Simulation summary

We ran PET-MAD-S 1.6 (machine-learned potential) on SrTiPt₂In [I-4m2] (lattice fixed to that of SrTiPt₂Al) (remark: without LO-TO splitting) and found that its highest phonon wavenumber at q = 0 (without LO–TO splitting) is 236 cm⁻¹. We ran HSE06 on Y₂Ga₂AlN₅ [R-3m] (remark: without LO-TO splitting) and found that its highest phonon wavenumber at q = 0 (without LO–TO splitting) is 698 cm⁻¹. When Mg₅Ag₃ [Cmmm] is calculated with PET-OMat-S (machine-learned potential) (remark: without LO-TO splitting), the highest phonon wavenumber at q = 0 (without LO–TO splitting) is 307 cm⁻¹. We ran r²SCAN on L12 TiPd₃ (+2% (001) biaxial strain, out-of-plane dimension fixed) (remark: without LO-TO splitting) and found that its highest phonon wavenumber at q = 0 (without LO–TO splitting) is 198 cm⁻¹. We ran rVV10 on delta-Sb₂Te (remark: without LO-TO splitting) and found that its highest phonon wavenumber at q = 0 (without LO–TO splitting) is 162 cm⁻¹. When Sb2Te (P-3m1) is measured, the highest zone-centre phonon is 162 cm⁻¹ (film, Raman at room temperature). We ran PET-OMat-S (machine-learned potential) on Ga₂AlNAs₂ [Cm] (remark: without LO-TO splitting) and found that its highest phonon wavenumber at q = 0 (without LO–TO splitting) is 646 cm⁻¹. When Sr₂RuGa [R3m] is calculated with rev-vdW-DF2 (remark: without LO-TO splitting), the highest phonon wavenumber at q = 0 (without LO–TO splitting) is 234 cm⁻¹. When ZrTaAlC [P63mc] is calculated with PET-MAD-S 1.6 (machine-learned potential) (remark: without LO-TO splitting), the highest phonon wavenumber at q = 0 (without LO–TO splitting) is 606 cm⁻¹. We ran r²SCAN on LaLiSTe [R-3m] (remark: without LO-TO splitting) and found that its highest phonon wavenumber at q = 0 (without LO–TO splitting) is 312 cm⁻¹. We ran LDA on germanium(IV) fluoride (GeF₄) [I-43m] (external pressure of 1 GPa) (remark: without LO-TO splitting) and found that its highest phonon wavenumber at q = 0 (without LO–TO splitting) is 749 cm⁻¹. We ran r²SCAN on In₄GaP₄As [Imm2] (remark: without LO-TO splitting) and found that its highest phonon wavenumber at q = 0 (without LO–TO splitting) is 343 cm⁻¹. When SrSnP₂O₈ [C2/m] is calculated with GGA-PBEsol (remark: without LO-TO splitting), the highest phonon wavenumber at q = 0 (without LO–TO splitting) is 1176 cm⁻¹. When TiMo2Cr [P4/mmm] is calculated with r²SCAN (remark: without LO-TO splitting), the highest phonon wavenumber at q = 0 (without LO–TO splitting) is 308 cm⁻¹. We ran GGA-PBEsol on AlGa₃Se₆ [P1] (lattice fixed to that of AlGa₃S₆) (remark: without LO-TO splitting) and found that its highest phonon wavenumber at q = 0 (without LO–TO splitting) is 421 cm⁻¹. When KTaN₂ [I-42d] is calculated with r²SCAN (remark: without LO-TO splitting), the highest phonon wavenumber at q = 0 (without LO–TO splitting) is 1045 cm⁻¹. When Zn2STe [R3m] is calculated with Stillinger-Weber (force field) (remark: without LO-TO splitting), the highest phonon wavenumber at q = 0 (without LO–TO splitting) is 438 cm⁻¹. We ran GGA-PBEsol on Ca4PSbO [I4mm] (remark: without LO-TO splitting) and found that its highest phonon wavenumber at q = 0 (without LO–TO splitting) is 397 cm⁻¹. When MgY₂Sc [P4/mmm] is calculated with GGA-PBEsol (remark: doubtful: it relaxed to a cell whose proportions differ from the given one's by over 8%; without LO-TO splitting), the highest phonon wavenumber at q = 0 (without LO–TO splitting) is 218 cm⁻¹. When BNbO₄ [I-4] (lattice fixed to that of BVO₄) is calculated with HSE06 (remark: without LO-TO splitting), the highest phonon wavenumber at q = 0 (without LO–TO splitting) is 1086 cm⁻¹. We ran r²SCAN on magnesium orthogermanate (Mg₂GeO₄) [P-3m1] (remark: without LO-TO splitting) and found that its highest phonon wavenumber at q = 0 (without LO–TO splitting) is 802 cm⁻¹. Experiment gives Mg2GeO4 (Fd-3m) a highest zone-centre phonon of 777 cm⁻¹ (powder, Raman). When LaPdNiZn [R3m] is calculated with HSE06 (remark: without LO-TO splitting), the highest phonon wavenumber at q = 0 (without LO–TO splitting) is 210 cm⁻¹. When KMnTe2 [I-4m2] is calculated with PET-OMat-S (machine-learned potential) (remark: without LO-TO splitting), the highest phonon wavenumber at q = 0 (without LO–TO splitting) is 206 cm⁻¹. When TiPd₃Zn₂ [P4/mmm] is calculated with MACE-MPA-0 (machine-learned potential) (remark: without LO-TO splitting), the highest phonon wavenumber at q = 0 (without LO–TO splitting) is 209 cm⁻¹. When Al₄SeS₃ [Cm] (lattice fixed to that of Ga₄SeS₃) is calculated with r²SCAN+D3(BJ) (remark: without LO-TO splitting), the highest phonon wavenumber at q = 0 (without LO–TO splitting) is 493 cm⁻¹.